At the r²SCAN level, C6HfTa4V (P-3m1) shows a volume per atom of 11 Å³ per atom.
According to r2SCAN+D3(BJ), CaZrO3 (R-3c) has a volume per atom of 13 Å³ per atom. Experimentally, CaZrO3 (Pm-3m) has a volume of 12.99 Å³/atom (diffraction).
At the LDA level, Pb3S2Se2Sn (Cmmm) shows a volume per atom of 26 Å³ per atom.
According to GGA-PBEsol, Cu4V (C2/m) (remark: not the ground state) has a volume per atom of 12 Å³ per atom.
According to GGA-PBEsol, Ba4AuGa (P4/mmm) has a volume per atom of 40 Å³ per atom.
According to r²SCAN, Nb5Ta (C2/m) has a volume per atom of 18 Å³ per atom.
According to HSE06, Al4N3As (Cm) has a volume per atom of 13 Å³ per atom.
At the MACE-MPA-0 (machine-learned potential) level, AuNiSn (I4/mmm) shows a volume per atom of 18 Å³ per atom.
At the r²SCAN level, scheelite O4SrW (I4_1/a) shows a volume per atom of 15 Å³ per atom.
At the r2SCAN-L level, Cd4Mg2SeTe5 (P3m1) shows a volume per atom of 34 Å³ per atom.
At the TM level, BaS3Y2 (P-3m1) shows a volume per atom of 24 Å³ per atom.
At the HISS level, AgS6Sb3 (C2/m) shows a volume per atom of 24 Å³ per atom.
At the HISS level, GePb9 (R3m) shows a volume per atom of 39 Å³ per atom.
According to PET-OMat-S+D3(BJ) (machine-learned potential), PSi (P-3m1) ((0001)-plane biaxial strain: +2%) has a volume per atom of 19 Å³ per atom. As measured, unstrained PSi (Cmc21) has a volume of 20.64 Å³/atom (293 K, diffraction).
According to MACE-MPA-0 (machine-learned potential), NaO2Sb (C2/c) has a volume per atom of 16 Å³ per atom.
According to HSE06, ordered W2Si0.25Ge0.75 (P422) has a volume per atom of 15 Å³ per atom.